How well do first-principles methods describe Mg2Pt (I4/mcm)?

Lattice constant c. Calculations give 5.645 Å with DFT (r2SCAN). Experiment gives 5.621 Å (cell quoted from ICSD entry 245120).

Lattice constant a. Calculations give 6.315 Å with DFT (r2SCAN). Experiment gives 6.334 Å (cell quoted from ICSD entry 245120).

Formation energy. Calculations give -0.661 eV/atom with PET-OMAD-S (machine-learned potential), -0.691 eV/atom with SevenNet-l3i5 (machine-learned potential), -0.671 eV/atom with DFT (PBEsol), -0.698 eV/atom with r2SCAN+rVV10, -0.643 eV/atom with TPSS, -0.669 eV/atom with BEEF-vdW, -0.739 eV/atom with DFT (r2SCAN), -0.719 eV/atom with r2SCAN+SOC, -0.7 eV/atom with the RPA on formation and cohesion (on PBEsol's orbitals) and -0.698 eV/atom with DFT (PBE). Measurements give -195.6 kJ/mol, or -0.6758 eV/atom (formation enthalpy, powder, 298 K, solution calorimetry in tin).